Compound & Symmetry & System & experiment & Method & Computed band gap [eV] \\
\hline
BaGe$_7$P$_{12}$ & No. 148 & - & band gap = 1.6 eV (powder, diffuse reflectance) & RS-DDH & 1.5 \\
C$_{16}$H$_{10}$ZnN$_4$O$_2$ & No. 2 & - & - & HSE06+D3(BJ) & 3.5 \\
Ba$_2$CuO$_2$Cl$_2$ & No. 139 & using the Sr$_2$CuO$_2$Cl$_2$ cell parameters & - & rev-vdW-DF2 & 0.0 \\
V$_2$O & No. 164 & using the Ti$_2$O cell parameters & - & r2SCAN+rVV10 & 0.0 \\
C$_{14}$H$_{14}$F$_2$N$_2$OZn & No. 2 & - & - & GW (G0W0@PBEsol) & 3.8 \\
Ba$_2$Si$_3$O$_8$ & No. 4 & - & - & HSE & 6.3 \\
TaW$_3$S$_7$Te & No. 156 & - & - & HSE06+D3(BJ) & 0.0 \\
Ag$_3$In$_5$ & No. 47 & - & - & HSE & 0.0 \\